Simulation summary

formula  symmetry  system  functional  remark  highest optical phonon frequency at Γ [cm⁻¹]  observed
orthorhombic Ni$_{5}$Al  Cmmm  -4.5% [001] uniaxial strain, lateral dimensions fixed  EAM (force field)  without LO-TO splitting  397  -
Pt2Al  Cmc21  -  MACE-MPA-0 (machine-learned potential)  without LO-TO splitting  333  -
LaGd2In3  P4/mmm  -  DFT-r2SCAN  without LO-TO splitting  124  -
monoclinic CuCd$_{2}$InSe$_{4}$  Cm  biaxial ε$_{∥}$ = +2%, (010) plane  SevenNet-0 (machine-learned potential)  without LO-TO splitting  180  -
monoclinic Y$_{2}$C$_{3}$N$_{6}$  C2/m  -  DFT-PBEsol  without LO-TO splitting  2107  -
trigonal ordered HgSe$_{0.5}$Te$_{0.5}$  P3m1  -  SG4  without LO-TO splitting  167  -
rhombohedral CdAlSbSe  R3m  biaxial ε$_{∥}$ = -1%, (0001) plane  DFT-HSE06  without LO-TO splitting  346  -
tetragonal HfIrGe$_{2}$  P4/nmm  -  DFT-r2SCAN  without LO-TO splitting  241  -
monoclinic CoPtCu$_{10}$  C2/m  under an applied pressure of 3 GPa  EAM (force field)  without LO-TO splitting  302  -
chalcopyrite magnesium silicon arsenide  -  sheared by +5.4% between the [001] and [100] axes  DFT-PBEsol  without LO-TO splitting  390  -
trigonal BaSr$_{2}$MgSi$_{2}$O$_{8}$  P$\bar{3}$m1  -  MACE-MPA-0 (machine-learned potential)  without LO-TO splitting  963  -
ZrMo2O8  C2/c  -  DFT-r2SCAN  without LO-TO splitting  1026  -
double perovskite Ba$_{2}$ScSbO$_{6}$  -  -  DFT-r2SCAN  without LO-TO splitting  748  -
ZnS  P3m1  +2% biaxial strain in the (10-10) plane  PET-MAD-S 1.6 (machine-learned potential)  without LO-TO splitting  332  unstrained ZnS (F-43m): highest zone-centre phonon = 277 cm⁻¹ (Raman scattering at room temperature)
tetragonal MoNi  P4/nmm  -  PET-OMat-S (machine-learned potential)  without LO-TO splitting  227  -
tetragonal ZnIn$_{2}$SnN$_{4}$  I$\bar{4}$2m  -  DFT (LDA)  without LO-TO splitting  614  -